Computed values

With PBEsol, we obtain for Mn3FeNi4 (P4/mmm) a calculated band gap of 0.0 eV.
Calculations on WMoO4 (P-6m2) (+1% uniaxial strain along [1-100]) with r²SCAN+rVV10 yield a calculated band gap of 0.4 eV.
Calculations on HfZr3O8 (P-42m) with r2SCAN yield a calculated band gap of 4.7 eV.
Calculations on Tl2LiBiCl6 (P4/mmm) (on the lattice of Cs2LiBiCl6) with HSE06@PBE yield a calculated band gap of 2.3 eV.
Calculations on Cd6SeSTe4 (P3) (+2.4% uniaxial strain along [1-100]) with r2SCAN yield a calculated band gap of 0.8 eV.
With PBEsol, we obtain for BaCaTi2O6 (P4/mmm) (+0.75% biaxial strain in the (001) plane) a calculated band gap of 1.7 eV.
With HSE06@PBE, we obtain for ZnO (F-43m) a calculated band gap of 2.3 eV. In the lab, it shows a band gap of 3.27 eV (zinc blende).
Calculations on InAlSb2 (R3m) with PBE yield a calculated band gap of 0.2 eV.
With HSEsol, we obtain for Sc2AlN3 (P-3m1) a calculated band gap of 1.4 eV.
Calculations on Al2PAs (P-4m2) with RPBE+D3+SOC yield a calculated band gap of 1.2 eV.
Calculations on Ge2Au2Te5 (P-3m1) with optB88-vdW yield a calculated band gap of 0.0 eV.
With PBEsol, we obtain for alpha-CsPbBr3 a calculated band gap of 1.4 eV.
With PBEsol, we obtain for cubic BiAlO3 (started as R-3m) a calculated band gap of 1.5 eV.
With HSE06@PBE, we obtain for MgHfS3 (P4mm) a calculated band gap of 1.8 eV.
With HSE06@PBE, we obtain for Ga3AlP4 (Cm) a calculated band gap of 2.1 eV.
With LDA, we obtain for AgS (C2/c) (-1.6% biaxial strain in the (001) plane) a calculated band gap of 0.0 eV.
Calculations on BiPO4 (Cmmm) with r2SCAN yield a calculated band gap of 0.0 eV. In the lab, BiPO4 (P21/c) shows an optical gap of 3.8 eV (from a Tauc plot for an indirect gap, at an unstated temperature, by diffuse reflectance, on a powder).
Calculations on 2H-SnS2 (P-3m1) (+1% biaxial strain in the (0001) plane, other dimensions held) with vdW-DF-cx yield a calculated band gap of 0.8 eV. Experiment gives unstrained SnS2 (CdI2 type, berndtite, P-3m1) a band gap of 2.2 eV.
Calculations on CaSnZr2Se6 (P4/mmm) with HSE06 (remark: doubtful: the step to a band edge, which was taken from another method's bands, may not hold here) yield a calculated band gap of 0.6 eV.
Calculations on SnSiC2 (P-4m2) (+3% biaxial strain in the (110) plane, other dimensions held) with HSE06@PBE yield a calculated band gap of 1.7 eV.
With WC, we obtain for AlW3 (Fm-3m) a calculated band gap of 0.0 eV.
Calculations on GaAlO3 (R3) with PBE yield a calculated band gap of 4.0 eV. When GaAlO3 (alloy, R-3c) is measured, the band gap is 6.45 eV (film, XPS energy-loss onset).
Calculations on Co2Cu2AlGaAs2 (Pm) (+1.2% biaxial strain in the (100) plane) with optB88-vdW yield a calculated band gap of 0.0 eV.
Calculations on Mg2PBr (P3m1) (-2.4% biaxial strain in the (0001) plane) with HSE06@PBE yield a calculated band gap of 2.4 eV.
Calculations on a 2D slab of MgGeI4 (on the lattice of CdGeI4) with PW91 yield a calculated band gap of 2.4 eV.
Calculations on fluorite-type BaF2 with GW (G0W0@PBE) yield a calculated band gap of 9.5 eV. As measured, it has a band gap of 10.5 eV.
With PBE, we obtain for cubic GaN a calculated band gap of 1.5 eV. Experimentally, it has a band gap of 3.3 eV (cubic).
With PBEsol, we obtain for Li2ClF (P4/mmm) (-1.5% uniaxial strain along [100]) a calculated band gap of 6.3 eV.
With LDA, we obtain for Tl2Ba2CuO6 (I4/mmm) (-1.5% biaxial strain in the (100) plane) a calculated band gap of 0.0 eV.
With r2SCAN, we obtain for GeSb2Te4 (R-3m) (+1.2% biaxial strain in the (0001) plane) a calculated band gap of 0.0 eV.
With HSE06@PBE, we obtain for corundum-type Ga2O3 (-1.5% uniaxial strain along [1-100]) a calculated band gap of 4.4 eV. Measurements on unstrained Ga2O3 (α, corundum, R-3c) find a band gap of 5.1 eV.
With AM05+U, we obtain for sulvanite Cu3NbS4 (P-43m) a calculated band gap of 2.0 eV.